We ran rSCAN on dhcp aluminium (P6$_3$/mmc) (pressurized to 3 GPa) and found that its mean density of states in a window of roughly ±0.2 eV centred on E$_F$ is 0.360 states/eV per atom and its Fermi velocity averaged over the Fermi surface is 13.57 10⁵ m/s.

When ordered SnSe$_{0.5}$Te$_{0.5}$ (Amm2) (ε$_{biax}$ = -1.5% in the (001) plane) is calculated with rev-vdW-DF2, the volume per atom is 28.7 Å³/atom.

When RbLuSe$_2$ (R$\bar{3}$m) (+6.75% shear deformation between [11$\bar{2}$0] and [1$\bar{1}$00]) is calculated with SevenNet-0 (machine-learned potential), the lowest q = 0 optical phonon frequency ν$_{opt}$ (minus sign if imaginary) is 54.80 cm⁻¹.

As measured, unstrained AgCl (Fm-3m) has a highest zone-centre phonon of 105 cm⁻¹ (290 K, far-infrared reflection). When rock salt silver monochloride ((111)-plane biaxial strain: +2.4%, cell clamped out of plane) is calculated with MACE-MPA-0 (machine-learned potential) (remark: without LO-TO splitting), the top zone-centre optical mode is 65 cm⁻¹.

When Al$_3$B$_5$N$_8$ (P3m1) is calculated with r2SCAN+D3(BJ), the lattice parameter a is 2.624 angstrom, the lattice parameter c is 27.13 angstrom, the mass per unit volume is 2.536 g cm⁻³ and the average distance from each atom to its closest neighbor is 1.624 angstrom.

We ran Stillinger-Weber (force field) on Hg$_2$Zn$_2$S$_3$Te (P3m1) and found that its elastic stiffness c44 is 21.60 GPa, its Poisson's ratio (Voigt–Reuss–Hill average) is 0.366, its speed of sound (longitudinal, polycrystalline) is 4.281 km/s, its transverse acoustic velocity v$_T$ in polycrystalline form is 1.967 km/s and its Debye temperature Θ$_D$ from the average sound velocity is 228.2 K.

When ordered Ta$_{1.5}$Nb$_{0.5}$O$_5$ (Pmm2) (ε$_{biax}$ = +2% in the (100) plane) is calculated with PBE, the theoretical lowest direct band-gap energy E$_{dir}$ is 2.356 eV.

When a freestanding sheet of stannic sulfide (both in-plane lattice constants changed by +0.75%) is calculated with PBE+D3(BJ), the lowest q = 0 optical phonon frequency ν$_{opt}$ (minus sign if imaginary) is 192.6 cm⁻¹.

We ran PBE on AgCu$_2$Ni (F$\bar{4}$3m) and found that its E$_{form}$ is 0.16 eV per atom.

We ran PBEsol on TiGeO$_4$ (P2$_1$/c) (-1.5% [100] uniaxial strain) and found that its first-shell O bond distance (max.) is 1.961 angstrom and its strain averaged over the two transverse directions is 0.501 %.

Experiment gives Ga0.75Al0.25N (alloy, P63mc) a band gap of 3.95 eV (film, 106 nm, 300 K, spectroscopic ellipsometry). We ran LDA on ordered Ga$_{0.75}$Al$_{0.25}$N (Pm) (pressurized to 16 GPa) and found that its theoretical lowest direct band-gap energy E$_{dir}$ is 3.077 eV.

When LaLuGa$_2$O$_6$ (P4/mmm) is calculated with PBE, the volume per atom is 11.5 Å³/atom.

We ran MACE-MPA-0 (machine-learned potential) on CaSnCuO3 (P4mm) (remark: doubtful: it includes the strain energy of another functional's geometry) and found that its E$_{form}$ is -1.59 eV per atom.

We ran r²SCAN on ScAlO3 (R32) and found that its E$_{form}$ is -3.49 eV per atom.

We ran rigid-ion Morse (force field) on ilmenite-type zinc metasilicate and found that its Voigt–Reuss–Hill shear modulus is 80.92 GPa, its Hill-averaged Young's modulus is 213.8 GPa and its Poisson's ratio (Voigt–Reuss–Hill average) is 0.321.

When MgZnIn$_4$O$_8$ (F$\bar{4}$3m) is calculated with r²SCAN, the electron effective mass is 0.24 m_e.

We ran PBEsol on Ni3Si (Pm-3m) (at 2.5 GPa) and found that its volume per atom is 10.3 Å³/atom.

We ran PBEsol on SnGeSi4 (Imm2) (+1.5% biaxial strain in the (001) plane) and found that its volume per atom is 23.0 Å³/atom.

We ran PBE on ZrSi$_5$N$_8$ (I$\bar{4}$) (-1.6% [100] uniaxial strain) and found that its total energy per atom referenced to zero strain is -0.451 meV atom⁻¹ and its uniaxial stress (tension positive) is 0.130 GPa.

We ran PBE on cubic perovskite SrNbO$_3$ (Pm$\bar{3}$m) (-1.5% [110] uniaxial strain) (remark: doubtful) and found that its mean density of states in a window of roughly ±0.2 eV centred on E$_F$ is 0.250 states/eV per atom.

When La2ScAlO6 (P4/mmm) (at 5 GPa) is calculated with PBEsol, the lattice parameter a is 5.437 angstrom, the lattice parameter c is 3.908 angstrom, the mass per unit volume is 6.407 g cm⁻³, the average distance from each atom to its closest neighbor is 2.048 angstrom, the min. Al–1NN distance is 1.835 angstrom and the first-shell Al bond distance (max.) is 1.954 angstrom.

When In$_3$AsSb$_2$ (Imm2) (+1.5% [100] uniaxial strain) is calculated with PBE (remark: doubtful: the gap is so narrow that the bands may be crossed or inverted), the theoretical electronic band gap is 0.02 eV.

When Li2HgSn (F-43m) is calculated with AM05, the volume per atom is 19.1 Å³/atom.

Measurements on FePt (P4/mmm) find an ordered moment of 2.8 μB (for Fe, by neutron diffraction, on a bulk sample). When L10 iron platinum (pressurized to 1.5 GPa) is calculated with LDA, the mean density of states in a window of roughly ±0.2 eV centred on E$_F$ is 0.781 states/eV per atom, the Fermi velocity averaged over the Fermi surface is 4.306 10⁵ m/s, the spin polarization near the Fermi level is -10.66 % and the maximum atom-resolved spin moment is 2.684 μB.